Calculated properties

According to SevenNet-l3i5 (machine-learned potential), TiN [P6̄m2] has a volume of 10 Å³ per atom. Experiment gives TiN (Fm-3m) a volume of 9.51 Å³/atom (diffraction).

At the r²SCAN level, Cu₃W [P4/mmm] shows a volume of 13 Å³ per atom.